Computed values

1. RuAl7 [Fmmm]: HSE06 (remark: doubtful: the average over energy may be far from the value at the Fermi level itself, and can even change the other way) mean density of states in a window of roughly ±0.2 eV centred on EF 0.292 states/eV per atom
2. CsY2TlSe4 [P-6m2]: PBEsol formation energy per atom -1.56 eV/atom
3. RaPH [R3m]: r2SCAN mean clamped-ion dielectric constant 5.551, zero-frequency electronic refractive index (directional average) 2.356
4. TeO3 [R-3c], -1.6% uniaxial strain along [0001]: evGW@r2SCAN computed Eg 4.16 eV; vs experimental value: unstrained TeO3 (VF3-type rhombohedral (phase I, beta-TeO3), R-3c): band gap 3.25 eV (powder)
5. BaRuIrAs2 [I-4m2]: LDA formation energy per atom -0.67 eV/atom
6. Cs2MgSnCl6 [Fm-3m]: PET-MAD-S 1.6 (machine-learned potential) aggregate compressional wave velocity VP 3.790 km s⁻¹, polycrystalline shear wave velocity 2.103 km s⁻¹, Debye temperature from elastic constants 224.3 K
7. MgHg3S2Te2 [R3m]: HSE06 V/N 30.1 Å³ per atom
8. Heusler Co2MnSb [Fm-3m]: HSE06 (remark: without LO-TO splitting) highest phonon wavenumber at q = 0 (without LO–TO splitting) 237 cm^-1
9. hcp Co, applied [1-100]–[0001] shear of +1.5%: r2SCAN (remark: without LO-TO splitting) highest phonon wavenumber at q = 0 (without LO–TO splitting) 120 cm^-1
10. NiAu2In [P4/mmm], keeping the PdAu2In lattice: r2SCAN mean density of states in a window of roughly ±0.2 eV centred on EF 0.496 states/eV per atom, average Fermi velocity 5.921 10⁵ m/s, spin polarization near the Fermi level -9.78 %, largest atomic spin magnetic moment 0.316 μ_B, unscreened plasma energy averaged over polarisation directions 5.976 eV, free-carrier plasma energy in the ab plane 6.330 eV
11. ZrCuAg [I4mm]: mBEEF mean density of states in a window of roughly ±0.2 eV centred on EF 0.496 states/eV per atom, average Fermi velocity 2.666 10⁵ m/s
12. SiGe [Fmmm], -1.5% biaxial strain in the (001) plane: r2SCAN V/N 22.1 Å³ per atom
13. LaCoNiP2 [I-4m2]: HSE06 bulk modulus 106 GPa
14. Ga2PN [P4/mmm]: r2SCAN+SOC mean density of states in a window of roughly ±0.4 eV centred on EF 0.365 states/eV per atom
15. Mg4GeSe5 [I4/m]: PET-OMAD-S (machine-learned potential) modulus of rigidity (Hill average) 39.25 GPa, Young's modulus (Voigt–Reuss–Hill average) 97.10 GPa, maximum phonon frequency at Γ (simulation cell) 227.6 cm^-1, isotropic Poisson ratio (VRH) 0.237, aggregate compressional wave velocity VP 4.995 km s⁻¹, polycrystalline shear wave velocity 2.933 km s⁻¹
16. MgGeZn2SO3 [Pmm2]: PBEsol formation energy per atom -1.33 eV/atom
17. Mn2RuC6P6 [P-31m]: PBEsol (remark: not the ground state) mean density of states in a window of roughly ±0.4 eV centred on EF 0.333 states/eV per atom, spin polarization near the Fermi level -14.51 %, modulus of rigidity (Hill average) 5.65 GPa, Young's modulus (Voigt–Reuss–Hill average) 15.40 GPa, C11 40.16 GPa, C12 25.17 GPa
18. MgMn2Se2Te [Imm2]: vdW-DF-C09 (remark: not the ground state) CBM effective mass 4.85 m_e
19. CsCl-type RhIn [Pm-3m], (001)-plane biaxial strain: -3%, cell clamped out of plane: HSE03 (remark: without LO-TO splitting) highest phonon wavenumber at q = 0 (without LO–TO splitting) 206 cm^-1
20. L12 Mn3Ge [Pm-3m]: optB86b-vdW computed Eg 0.00 eV; vs experimental value: Mn3Ge (phase not stated): band gap 0 eV (a metal, no gap)
21. Cd3SSeTe [Imm2]: PBEsol (remark: without LO-TO splitting) highest phonon wavenumber at q = 0 (without LO–TO splitting) 246 cm^-1
22. Ba2Cu2In [Immm], keeping the Ba2Ag2In lattice: HSEsol computed Eg 0.00 eV
23. Si4GeSn3 [Pmm2], (010) in-plane biaxial strain of +0.8%: r2SCAN unit-cell parameter a 4.203 Å, length of lattice vector b 8.218 Å, unit cell dimension c 5.977 Å, calculated density 4.352 g cm⁻³, average nearest-neighbor distance 2.499 Å, shortest center-to-vertex distance in the Si coordination polyhedron 2.426 Å
24. La4Ir4NiPd [C2/m]: optB88-vdW (remark: doubtful: it includes the strain energy of another functional's geometry) formation energy per atom -0.73 eV/atom
25. CdCN2 [R-3m], (0001) in-plane biaxial strain of -1%: PBEsol (remark: without LO-TO splitting) highest phonon wavenumber at q = 0 (without LO–TO splitting) 2027 cm^-1
26. Zr2MoN [Immm]: r2SCAN mean density of states in a window of roughly ±0.2 eV centred on EF 0.680 states/eV per atom, average Fermi velocity 3.012 10⁵ m/s, unscreened plasma energy averaged over polarisation directions 3.532 eV, ρ0λ averaged over transport directions 13.79 10⁻¹⁶ Ω m²
27. Pb2Mg2STe2Se [Amm2]: rSCAN V/N 29.5 Å³ per atom
28. Sn3Pb5O12 [P1], (001)-plane biaxial strain: +1%, cell clamped out of plane: r2SCAN computed Eg 1.09 eV
29. Pd5InSe [P4/mmm]: rSCAN mean density of states in a window of roughly ±0.2 eV centred on EF 0.455 states/eV per atom
30. VNb4N5 [P-6m2]: WC mean density of states in a window of roughly ±0.2 eV centred on EF 0.144 states/eV per atom
31. CrSnO2 [P63/mmc], +1.5% biaxial strain in the (11-20) plane, other dimensions held: HISS magnetic moment 0.74 μB per atom
32. tetragonal SrMoO4: r2SCAN (remark: without LO-TO splitting) highest phonon wavenumber at q = 0 (without LO–TO splitting) 902 cm^-1; vs experimental value: highest zone-centre phonon 887 cm⁻¹ (powder, Raman)